First-principles data

compound & symmetry & system & theory & result & experiment \\
\hline
MgCr2O4 & Fd-3m & - & harmonic phonons (r2SCAN+U, with PBEsol+U's Born charges) & lowest ω$_{opt}$(Γ) (r2SCAN+U, < 0 if imaginary) 209 cm⁻¹; r2SCAN+U maximum zone-center phonon frequency without the nonanalytic correction 682 cm⁻¹; wavenumber of the softest cell-doubling mode from r²SCAN+U (negative when imaginary) 116 cm⁻¹; imaginary soft-mode frequency from r2SCAN with a Hubbard U correction (most negative value, 0 if none) 0 cm⁻¹; phonon ω$_{max}$ (r2SCAN+U) 716 cm⁻¹; mean phonon wavenumber at the r²SCAN+U level 423 cm⁻¹ & highest zone-centre phonon = 684 cm⁻¹ (single crystal, Raman) \\
scheelite-type strontium molybdate & #88 & element: Sr & r2SCAN+U, harmonic & lowest ω$_{opt}$(Γ) (r2SCAN+U, < 0 if imaginary) 96 cm⁻¹; r2SCAN+U maximum zone-center phonon frequency without the nonanalytic correction 903 cm⁻¹; wavenumber of the softest cell-doubling mode from r²SCAN+U (negative when imaginary) 64 cm⁻¹; imaginary soft-mode frequency from r2SCAN with a Hubbard U correction (most negative value, 0 if none) 0 cm⁻¹; phonon ω$_{max}$ (r2SCAN+U) 918 cm⁻¹; mean phonon wavenumber at the r²SCAN+U level 360 cm⁻¹ & highest zone-centre phonon = 886 cm⁻¹ (powder, FT-Raman) \\
Na$_{3}$CaFe$_{2}$(PO$_{4}$)$_{3}$ & #15 & - & harmonic phonons (r2SCAN+U, with PBEsol+U's Born charges) & lowest ω$_{opt}$(Γ) (r2SCAN+U, < 0 if imaginary) 69 cm⁻¹; r2SCAN+U maximum zone-center phonon frequency without the nonanalytic correction 1144 cm⁻¹; wavenumber of the softest cell-doubling mode from r²SCAN+U (negative when imaginary) 42 cm⁻¹; imaginary soft-mode frequency from r2SCAN with a Hubbard U correction (most negative value, 0 if none) 0 cm⁻¹; phonon ω$_{max}$ (r2SCAN+U) 1185 cm⁻¹; mean phonon wavenumber at the r²SCAN+U level 420 cm⁻¹ & - \\
MnVF$_{4}$ & #10 & - & harmonic phonons (r2SCAN+U, with PBEsol+U's Born charges) & lowest ω$_{opt}$(Γ) (r2SCAN+U, < 0 if imaginary) 25 cm⁻¹; r2SCAN+U maximum zone-center phonon frequency without the nonanalytic correction 522 cm⁻¹; wavenumber of the softest cell-doubling mode from r²SCAN+U (negative when imaginary) 14 cm⁻¹; imaginary soft-mode frequency from r2SCAN with a Hubbard U correction (most negative value, 0 if none) 0 cm⁻¹; phonon ω$_{max}$ (r2SCAN+U) 524 cm⁻¹; mean phonon wavenumber at the r²SCAN+U level 266 cm⁻¹ & - \\
manganese chromite (MnCr$_{2}$O$_{4}$) & #227 & element: Cr & harmonic phonons (r2SCAN+U, with PBEsol+U's Born charges) & lowest ω$_{opt}$(Γ) (r2SCAN+U, < 0 if imaginary) 193 cm⁻¹; r2SCAN+U maximum zone-center phonon frequency without the nonanalytic correction 683 cm⁻¹; wavenumber of the softest cell-doubling mode from r²SCAN+U (negative when imaginary) 99 cm⁻¹; imaginary soft-mode frequency from r2SCAN with a Hubbard U correction (most negative value, 0 if none) 0 cm⁻¹; phonon ω$_{max}$ (r2SCAN+U) 683 cm⁻¹; mean phonon wavenumber at the r²SCAN+U level 397 cm⁻¹ & - \\
CuNi$_{4}$O$_{5}$ & #12 & - & harmonic phonons (r2SCAN+U, with PBEsol+U's Born charges) & lowest ω$_{opt}$(Γ) (r2SCAN+U, < 0 if imaginary) 81 cm⁻¹; mean phonon wavenumber at the r²SCAN+U level 322 cm⁻¹; E$_{ZPE}$ (r²SCAN+U) 59.9 meV atom⁻¹; phonon ω$_{max}$ (r2SCAN+U) 578 cm⁻¹; harmonic volumetric heat capacity at 298 K (r2SCAN+U) 3.61 MJ/(m³·K) & - \\
NiAu$_{3}$O$_{6}$ & #152 & - & r2SCAN+U, harmonic & lowest ω$_{opt}$(Γ) (r2SCAN+U, < 0 if imaginary) 37 cm⁻¹; r2SCAN+U maximum zone-center phonon frequency without the nonanalytic correction 613 cm⁻¹; wavenumber of the softest cell-doubling mode from r²SCAN+U (negative when imaginary) 23 cm⁻¹; imaginary soft-mode frequency from r2SCAN with a Hubbard U correction (most negative value, 0 if none) 0 cm⁻¹; phonon ω$_{max}$ (r2SCAN+U) 634 cm⁻¹; mean phonon wavenumber at the r²SCAN+U level 373 cm⁻¹ & - \\
Ni$_{3}$Mo$_{2}$O$_{6}$ & #12 & - & harmonic phonons (r2SCAN+U, with PBEsol+U's Born charges) & lowest ω$_{opt}$(Γ) (r2SCAN+U, < 0 if imaginary) 160 cm⁻¹; r2SCAN+U maximum zone-center phonon frequency without the nonanalytic correction 598 cm⁻¹; wavenumber of the softest cell-doubling mode from r²SCAN+U (negative when imaginary) 101 cm⁻¹; imaginary soft-mode frequency from r2SCAN with a Hubbard U correction (most negative value, 0 if none) 0 cm⁻¹; phonon ω$_{max}$ (r2SCAN+U) 637 cm⁻¹; mean phonon wavenumber at the r²SCAN+U level 337 cm⁻¹ & - \\
LuCu$_{6}$Ta$_{7}$O$_{22}$ & #5 & - & r2SCAN+U, harmonic & lowest ω$_{opt}$(Γ) (r2SCAN+U, < 0 if imaginary) 48 cm⁻¹; r2SCAN+U maximum zone-center phonon frequency without the nonanalytic correction 875 cm⁻¹; wavenumber of the softest cell-doubling mode from r²SCAN+U (negative when imaginary) 32 cm⁻¹; imaginary soft-mode frequency from r2SCAN with a Hubbard U correction (most negative value, 0 if none) 0 cm⁻¹; phonon ω$_{max}$ (r2SCAN+U) 887 cm⁻¹; mean phonon wavenumber at the r²SCAN+U level 340 cm⁻¹ & - \\
Sr₂HoMoO₆ & P2₁/c, no. 14 & - & harmonic phonons (r2SCAN+U, with PBEsol+U's Born charges) & lowest ω$_{opt}$(Γ) (r2SCAN+U, < 0 if imaginary) 81 cm⁻¹; mean phonon wavenumber at the r²SCAN+U level 296 cm⁻¹; E$_{ZPE}$ (r²SCAN+U) 55.1 meV atom⁻¹; phonon ω$_{max}$ (r2SCAN+U) 787 cm⁻¹; one-dimensional root-mean-square displacement of strontium at 0 K from r2SCAN+U 0.0422 Å; average Sr force constant from r2SCAN with a Hubbard U correction 101 N/m & - \\
LiCu2O3 & Immm & - & r2SCAN+U+rVV10, harmonic & lowest ω$_{opt}$(Γ) (r2SCAN+U, < 0 if imaginary) 196 cm⁻¹; r2SCAN+U maximum zone-center phonon frequency without the nonanalytic correction 524 cm⁻¹; wavenumber of the softest cell-doubling mode from r²SCAN+U (negative when imaginary) -302 cm⁻¹; imaginary soft-mode frequency from r2SCAN with a Hubbard U correction (most negative value, 0 if none) -305 cm⁻¹; phonon ω$_{max}$ (r2SCAN+U) 537 cm⁻¹ & - \\
Li$_{7}$V$_{2}$O$_{6}$F$_{3}$ & #12 & - & harmonic phonons (r2SCAN+U, with PBEsol+U's Born charges) & lowest ω$_{opt}$(Γ) (r2SCAN+U, < 0 if imaginary) 145 cm⁻¹; r2SCAN+U maximum zone-center phonon frequency without the nonanalytic correction 705 cm⁻¹; wavenumber of the softest cell-doubling mode from r²SCAN+U (negative when imaginary) 74 cm⁻¹; imaginary soft-mode frequency from r2SCAN with a Hubbard U correction (most negative value, 0 if none) 0 cm⁻¹; phonon ω$_{max}$ (r2SCAN+U) 789 cm⁻¹; mean phonon wavenumber at the r²SCAN+U level 372 cm⁻¹ & - \\
Li$_{4}$MoO$_{5}$ & #9 & - & r2SCAN+U, harmonic & lowest ω$_{opt}$(Γ) (r2SCAN+U, < 0 if imaginary) 113 cm⁻¹; r2SCAN+U maximum zone-center phonon frequency without the nonanalytic correction 845 cm⁻¹; wavenumber of the softest cell-doubling mode from r²SCAN+U (negative when imaginary) 65 cm⁻¹; imaginary soft-mode frequency from r2SCAN with a Hubbard U correction (most negative value, 0 if none) 0 cm⁻¹; phonon ω$_{max}$ (r2SCAN+U) 868 cm⁻¹; mean phonon wavenumber at the r²SCAN+U level 395 cm⁻¹ & - \\
chromium(II,III) oxide (Cr$_{3}$O$_{4}$) & #141 & - & harmonic phonons (r2SCAN+U, with PBEsol+U's Born charges) & lowest ω$_{opt}$(Γ) (r2SCAN+U, < 0 if imaginary) 99 cm⁻¹; r2SCAN+U maximum zone-center phonon frequency without the nonanalytic correction 653 cm⁻¹; wavenumber of the softest cell-doubling mode from r²SCAN+U (negative when imaginary) 73 cm⁻¹; imaginary soft-mode frequency from r2SCAN with a Hubbard U correction (most negative value, 0 if none) 0 cm⁻¹; phonon ω$_{max}$ (r2SCAN+U) 664 cm⁻¹; mean phonon wavenumber at the r²SCAN+U level 389 cm⁻¹ & - \\